[r²SCAN] Zr2CoP (space group P21/m, monoclinic): maximum local magnetic moment = 0.83 Bohr magnetons, μ_0M_s = 0.00 T, magnitude of the spin polarization at the Fermi level = 0.0 %, energy of the lowest non-ferromagnetic order relative to the ferromagnetic state = -12 meV per magnetic atom
[GGA-PBE] RbAlO2 (space group P212121): formation energy = -2.51 eV per atom
[GGA-PBE] gadolinium oxytelluride (space group I4/mmm, tetragonal): formation energy = -2.92 eV per atom
[r²SCAN] BaPS3 (space group P21/c, monoclinic): bulk modulus = 26 GPa
[r²SCAN] Sn3As2 (space group R-3m, rhombohedral): total magnetic moment per atom = 0.00 μB/atom
[HSEsol] MgBe5N4 (space group R3m): formation energy = -1.16 eV per atom
[GGA-PBE] CdCrO4 (space group Cmcm): formation energy = -1.61 eV per atom
[GGA-PBE] Ti2ZnO (space group P63/mmc): total magnetic moment per atom = 0.00 μB/atom
[r2SCAN+rVV10] Ni4PtO6 (space group P2/m, monoclinic): formation energy = -0.92 eV per atom
[r2SCAN+rVV10] NiMnI (space group P-3m1, trigonal): mass density = 6.12 g/cm³, cohesive energy of the solid = 3.53 eV per atom, D(EF) = 0.328 per eV per atom
[r²SCAN] calcium nitride (space group C2/m, monoclinic): mean atomic volume = 17.1 Å^3/atom
[r2SCAN+rVV10] RbCoTe2 (space group P-1, triclinic): calculated band gap = 0.18 eV
[r2SCAN+U] LiMnFeF6 (space group R3): maximum local magnetic moment = 4.22 Bohr magnetons, μ_0M_s = 0.00 T, energy of the lowest non-ferromagnetic order relative to the ferromagnetic state = -91 meV per magnetic atom
[an optimally tuned hybrid with spin-orbit coupling] Rb2K4O3 (space group C2/m, monoclinic): calculated band gap = 4.01 eV
[r2SCAN+rVV10] RbAu(IO3)4 (space group C2, monoclinic): mean atomic volume = 15.8 Å^3/atom [experiment: volume = 16.34 Å³/atom (293 K, diffraction)]
[r2SCANh] boron thiophosphate (space group I222, orthorhombic): calculated band gap = 3.18 eV [experiment: BPS4 (alloy, Ibam): band gap = 3.3 eV (UV-vis-NIR spectroscopy)]
[r2SCAN+U+rVV10] Mn4NBr5 (space group P-3m1, trigonal): formation energy = -0.99 eV per atom
[r²SCAN] KNbWO6 (space group Pmn21, orthorhombic): total magnetic moment per atom = 0.00 μB/atom
[HSE] YPd3S4 (space group Pm-3n, cubic): calculated band gap = 0.00 eV
[r²SCAN] BaLa2Se4 (space group I-42d, tetragonal): mean atomic volume = 28.8 Å^3/atom
[r2SCAN+U] Mn2ScOsO6 (space group R3, rhombohedral): total magnetic moment per atom = 0.70 μB/atom
[r²SCAN] Li2MnBr4 (space group Cmmm, orthorhombic): mass density = 3.87 g/cm³, signed distance to the hull of all other phases (positive above) = 2 meV per atom, cohesive energy of the solid = 3.20 eV per atom
[GGA-PBE] CaPt(CN)2 (space group Cmcm, orthorhombic): formation energy = -0.36 eV per atom
[r²SCAN] ThTiO4 (space group I41/a, tetragonal): mean atomic volume = 13.1 Å^3/atom